Simulation summary

crystal & space group & system & functional & result & measured \\
\hline
ordered Hf₀.₅Ti₀.₅O₂ & #14 & +4.5% shear deformation between [001] and [010] & PBE & calculated bandgap 2.15 eV & Hf0.5Ti0.5O2 (orthorhombic, Pbcn): optical gap 3.42 eV (film, annealed, indirect allowed transition, XPS Hf:Ti 0.38:0.62, optical absorption) \\
HgCd3S3Se & P3m1 & - & Stillinger-Weber (force field) & lowest q = 0 optical phonon frequency ν_opt (minus sign if imaginary) 48.23 1/cm & - \\
Al₃AsSb₂ & #44 & - & PBE & formation energy per atom -0.26 eV atom⁻¹ & - \\
TeCrO₆ & #6 & - & PBE & electron effective mass 0.97 m0 & - \\
ScAl₃O₆ & #8 & - & SevenNet-l3i5 (machine-learned potential) & compression modulus 166 GPa & - \\
HfTi₅N₆ & #2 & - & MACE-MPA-0 (machine-learned potential) & compression modulus 249 GPa & - \\
B1 LiBr & - & - & GW (G0W0@LDA) & calculated direct band gap 7.288 eV & band gap 7.6 eV \\
Mg₂SiGeO₆ & #8 & - & PBE & average volume per atom 10.0 A^3/atom & - \\
marcasite FeS₂ & #58 & - & GW (G0W0@PBE) & calculated direct band gap 1.100 eV & - \\
TaTi₇Si₈ & #47 & - & LDA & density of states N(E) averaged over approximately EF ± 0.4 eV 0.591 states/eV per atom & - \\
CaAgAs & #194 & - & LDA & formation energy per atom -0.82 eV atom⁻¹ & - \\
rock-salt ZrN & - & - & PBE+SOC & density of states N(E) averaged over approximately EF ± 0.2 eV 0.339 states/eV per atom; mean carrier speed at the Fermi energy 9.983 10⁵ m/s & - \\